| Formula | Space group | System | Theory | Remark | Result | observed |
|---|---|---|---|---|---|---|
| cubic CuRh₂O₄ | - | 3 GPa | PW91+U | - | theoretical electronic band gap 0.00 eV | - |
| delta-tungsten mononitride | P-6m2 | in the WC lattice | DFT (PBE) | - | lowest zone-center optical phonon frequency (negative if imaginary) 435.2 cm^-1 | - |
| Mo₃Pt | Pm-3m | - | DFT (PBEsol) | - | volume 15.1 Å³ per atom | Mo3Pt (Pm-3n): volume = 15.50 Å³/atom (diffraction) |
| Y₂In₃Al₂N₇ | R3m | - | PET-OMAD-S+D3(BJ) (machine-learned potential) | - | bulk modulus K 192 GPa | - |
| Ba2TiTaO6 | P4/mmm | +2.4% biaxial strain in the (100) plane | DFT (PBE) | - | theoretical electronic band gap 0.00 eV | - |
| NaSbTe₂ | R-3m | uniaxial strain ε = +2.4% along [0001] | DFT (PBEsol) | - | volume 31.2 Å³ per atom | - |
| Mg₂Bi | I4/mmm | - | SevenNet-l3i5 (machine-learned potential) | - | modulus of rigidity (Hill average) 8.91 GPa; isotropic Young's modulus in the Voigt–Reuss–Hill (VRH) scheme 24.95 GPa; relative energy vs. the P6/mmm polymorph -58.94 meV atom⁻¹; VRH Poisson's ratio 0.399; speed of sound (longitudinal, polycrystalline) 3.097 km/s; polycrystalline transverse sound velocity 1.268 km/s | - |
| LuHg | Pm-3m | on the lattice of LuAu | DFT (PBEsol) | - | D(E) averaged from about 0.2 eV below to about 0.2 eV above E_F 0.749 states/eV per atom; average band velocity magnitude at E_F 4.814 10⁵ m/s | - |
| θ-alumina | - | +1.6% axial strain along [010] at fixed cross-section | HSE06@PBE | - | theoretical E_g (direct) 6.819 eV | unstrained Al2O3 (α (sapphire), R-3c): band gap = 8.8 eV |
| Fe₁₃Rh₆Pd₇ | R-3 | - | DFT (PBE) | - | net spin moment 1.75 μ_B/atom | - |
| BaPbSn₂O₆ | Pmm2 | biaxial ε_∥ = +1%, (100) plane | DFT (PBE) | - | E_strain 1.985 meV atom⁻¹; average in-plane stress (tensile positive) 2.375 GPa | - |
| copper(I) bromide-V | - | - | DFT (PBEsol) | - | a 6.775 Å; calculated density 6.127 g/cm³; mean nearest-neighbour distance 2.430 Å; shortest Br nearest-neighbour distance 2.430 Å; maximum first-shell bond length around bromine 2.609 Å | CuBr (zincblende, F-43m): density = 5.17 g/cm³ |
| GeZrN₂ | R-3m | - | rVV10 | doubtful: the gap is so narrow that the bands may be inverted | hole effective mass (harmonic mean over directions) 0.266 mₑ | - |
| MnP-type NiSi | Pnma | -1% biaxial strain in the (001) plane | GFN1-xTB (tight binding) | doubtful: it relaxed to a cell whose proportions differ from the given one's by over 8% | volume 13.8 Å³ per atom | unstrained NiSi (Pnma): volume = 12.10 Å³/atom (diffraction) |
| CsGe₃VO₉ | P-6c2 | - | PBE+U | - | formation energy per atom -2.16 eV/atom | - |
| PdNiGe₂ | Pmn2₁ | biaxial ε_∥ = +2.4%, (001) plane | DFT (PBE) | - | volume 15.5 Å³ per atom | - |